Calculated properties

Within GGA-PBE, a vanadium atom occupying a Ti lattice site (site 2 of 2) in trigonal BaSr2Ti3O9 (No. 164) (1 out of 6) (remark: doubtful: it includes the strain energy of another functional's geometry) is found to have a substitution energy of 2.23 eV. Within optB86b-vdW, monoclinic WMo2S3Se3 (No. 8) (remark: doubtful: it includes the strain energy of another functional's geometry) is found to have an energy of formation of -0.84 eV/atom. Within GGA-PBEsol, monoclinic ordered Ge0.5Si0.5O2 (No. 4) is found to have a lattice constant a of 4.975 Å, a lattice constant b of 5.014 Å, a lattice constant c of 7.020 Å, a density of 3.123 g/cm³ and a β of the conventional cell of 90.22 °. Within vdW-DF, the (100) surface of TaWN2 (Imm2) (5.8 Å film) is found to have a work function of 4.27 eV. Within AM05, a neutral Na self-interstitial (Na(i)) in α-NaH2N (No. 70) (32 atoms per supercell) (remark: doubtful) is found to have a net spin moment of the cell of 0.245 μB and a largest spin moment on one atom of 0.002 μB. the (010) monoclinic AuCuIn2O4 surface (No. 12) (5.0-Å-thick slab) was studied in PBE+D3(BJ), where its ionization energy equals 4.55 eV. trigonal CdMn3Te4 (No. 164) was studied in RPBE (remark: not the ground state), where its net moment equals 1.65 μB/atom. Within B3LYP, a N atom occupying an O lattice site (N(O)) (site 3 of 4) in monoclinic ordered Zr0.25Ti0.75O2 (No. 3) (1 out of 16) (remark: doubtful) is found to have a calculated widest gap near the Fermi level of 2.603 eV. A Ga atom occupying a Ge lattice site (Ga(Ge)) (site 3 of 3) in hexagonal ordered Pd2Ge0.5Si0.5 (No. 174) (1 out of 6) was studied in GGA-PBEsol (remark: doubtful: it includes the strain energy of another functional's geometry), where its substitution energy equals -0.21 eV. orthorhombic Ti3MoN2 (No. 44) was studied in LDA, where its calculated band gap equals 0.00 eV. Within r²SCAN, rhombohedral Zr2Ti2C3N (No. 160) is found to have an energy of formation of -1.26 eV/atom. Within HSE06@PBE, the (10-10) trigonal In5GaP6 surface (No. 157) (18.7-Å-thick slab) is found to have a calculated band gap of 1.60 eV. hexagonal TaNbVC3 (No. 174) was studied in PET-OMat-S (machine-learned potential), where its volume equals 11.4 Å³/atom. Within SevenNet-l3i5 (machine-learned potential), V2TaNbO8 (Pm) is found to have a volume of 11.7 Å³/atom. Within rigid-ion Morse (force field), the (001) monoclinic zinc metastannate surface (No. 12) (12.0-Å-thick slab) is found to have a surface energy of 1.06 J/m2. Within HSE06, a B atom occupying a Ge lattice site (B(Ge)) in trigonal Ge2As2Te5 (No. 164) (1 out of 8) (remark: doubtful) is found to have a net spin moment of the cell of 0.500 μB and a largest spin moment on one atom of 0.111 μB. Within r²SCAN, the (110) orthorhombic ordered Hf0.5Ti0.5GeSi surface (No. 22) (6.4-Å-thick slab) is found to have a work function of 4.71 eV. Within PET-OMAD-S (machine-learned potential), the neutral W vacancy (V(W)) (site 1 of 2) in trigonal WRuN2 (No. 156) (32-atom supercell, referenced to the pure elements) is found to have a defect formation energy of -0.34 eV. In the lab, Fe (Im-3m) shows an ordered moment of 2.2 μB (for Fe, neutron scattering). Within LAK, bcc iron (No. 229) is found to have a density of states within about 0.4 eV of the Fermi level of 0.614 states/eV per atom, a spin polarisation near the Fermi level of -64.96 % and a largest spin moment on one atom of 2.744 μB. The neutral O vacancy (V(O)) (site 5 of 8) in orthorhombic ordered Sn0.5Si0.375Ge0.125O2 (No. 44) (24-atom supercell, referenced to the pure elements) was studied in r²SCAN (remark: doubtful: it includes the strain energy of another functional's geometry), where its defect formation energy equals 4.19 eV. rhombohedral SnSi3CGe3 (No. 160) was studied in optB88-vdW, where its density of states within about 0.4 eV of the Fermi level equals 0.053 states/eV per atom. the (11-20) rhombohedral GaInAsBi surface (No. 160) (8.9-Å-thick slab) was studied in rSCAN, where its ionization energy equals 4.69 eV. A neutral Sn vacancy in SnSiO4 (Pc) (24-atom cell) was studied in r²SCAN, where its net spin moment of the cell equals 2 μB and its largest spin moment on one atom equals 0.499 μB. Experiment gives Bi (R-3m) a work function of 4.22 eV (photoelectric). Within GGA-PBEsol, the (0001) rhombohedral bismuth surface (11.6-Å-thick slab) is found to have a work function of 4.27 eV.